Calculations on Sr5SeS4 (C2/m) with r2SCAN+rVV10 (remark: without LO-TO splitting) yield a top optical phonon of 245 cm⁻¹. Calculations on La₇Ni₃ (P6₃mc) with r2SCAN yield a rms displacement along one axis at 0 K (La) of 0.046 Å and a rms displacement along one axis at 0 K (Ni) of 0.059 Å. Calculations on LaRuGe (P4/nmm) with r2SCAN yield a highest mode slope of 3.3 cm-1/GPa, a highest mode Gruneisen parameter of 0.90, a least Gruneisen parameter of modes from 50 cm-1 of 0.4 and a bulk modulus of 67 GPa. With r2SCAN+rVV10, we obtain for Cu2CrS4 (I-42m) a rms displacement along one axis at 298 K (Cu) of 0.120 Å, a rms displacement along one axis at 298 K (Cr) of 0.089 Å and a rms displacement along one axis at 298 K (S) of 0.113 Å. Calculations on conduction-band electrons in Ba₃Ga₂Sb₄ (C2/m) with r2SCAN + spin-orbit coupling (remark: The undoped crystal's own electrons and holes change the coefficient by 10 μV/K or more up to 10²⁰ per cm³ at 300 K, up to 10²⁰ at 600 K and up to 10²¹ at 900 K, and the second set's often at heavier doping and lower temperature too. Those values, of which some even have their sign reversed, hang on the overlap, and on giving electrons and holes the same relaxation time. r2SCAN can close a real gap. HSE06 gives these bands no gap) yield a Seebeck coefficient at 300 K (doping 1e+18 per cm³) of -7 μV/K, a Seebeck coefficient at 300 K (doping 1e+19 per cm³) of -7 μV/K, a Seebeck coefficient at 300 K (doping 1e+20 per cm³) of -11 μV/K and a Seebeck coefficient at 300 K (doping 1e+21 per cm³) of -12 μV/K. With HSE06 + spin-orbit coupling, we obtain for conduction-band electrons in YBi₂O₄Cl (P4/mmm) a highest power factor over relaxation time (300 K) of 2.4 ×10¹⁰ W/(m K² s), a highest power factor over relaxation time (600 K) of 6.7 ×10¹⁰ W/(m K² s) and a highest power factor over relaxation time (900 K) of 12 ×10¹⁰ W/(m K² s). Calculations on In₅As₃S₃ (Pmm2) with r2SCAN+rVV10 and r2SCAN yield an elastic constant (C44) of 14.0 GPa, an elastic constant (C55) of 25.6 GPa and an elastic constant (C66) of 4.3 GPa. With r2SCAN and r2SCAN+rVV10, we obtain for Tl6SBr4 (P4/mnc) a static permittivity of 20. Calculations on CaNi(AsO₄)(OH) (P2₁2₁2₁) (calculated at 300 K) with r2SCAN+U yield a frequency below which heat is carried (50%) of 67 cm-1 and a frequency below which heat is carried (90%) of 129 cm-1. Calculations on thortveitite (Sc2Si2O7) (C2/m) with r2SCAN yield a highest polar longitudinal frequency of 1226 cm-1. With r2SCAN, we obtain for CaPd₂Si₂ (I4/mmm) a plasma energy (a) of 5.2 eV and a plasma energy (c) of 5.6 eV. With HSE06, we obtain for rhombohedral tungsten disulfide an electronic permittivity of 10.3, a refractive index of 3.21, a birefringence of 1.302, a reflectance below the gap of 0.275 and an electronic polarisability of 9.81 Å³ per formula unit. In experiments on it, the electronic permittivity is 6.8 (3R, along c, from reflectance at 0.83 um, at liquid-nitrogen temperature). In experiments on WS2 (P63/mmc), the size of the birefringence is 1.31 (roughly, optically negative, for light of 1,550 nm, by spectroscopic ellipsometry, on exfoliated multilayer flakes). In experiments on WS2 (layered, uniaxial, P63/mmc), the refractive index is 2.44 (at 1550 nm, along c, spectroscopic ellipsometry). Calculations on BaAgBiS₃ (P2₁/m) (calculated at 300 K) with r2SCAN+rVV10 yield a median free path (heat carriers) of 27 nm, a median speed (heat carriers) of 1.8 km/s and a median lifetime (heat carriers) of 11 ps. Calculations on hafnium titanate (HfTiO₄) (P2₁2₁2) with r2SCAN yield a static permittivity of 62. In experiments on HfTiO4 (phase not stated), the static permittivity is 34.6 (ceramic, furnace-cooled (low) form). Calculations on scandium(III) telluride (Sc₂Te₃) (C2/m) with r2SCAN+rVV10 yield a rms displacement along one axis at 298 K (Sc) of 0.105 Å and a rms displacement along one axis at 298 K (Te) of 0.099 Å. Calculations on conduction-band electrons in Cu₂GaBS₄ (I4̄) with r2SCAN + spin-orbit coupling yield a Seebeck coefficient at 600 K (doping 1e+18 per cm³) of -622 μV/K, a Seebeck coefficient at 600 K (doping 1e+19 per cm³) of -425 μV/K, a Seebeck coefficient at 600 K (doping 1e+20 per cm³) of -240 μV/K and a Seebeck coefficient at 600 K (doping 1e+21 per cm³) of -105 μV/K.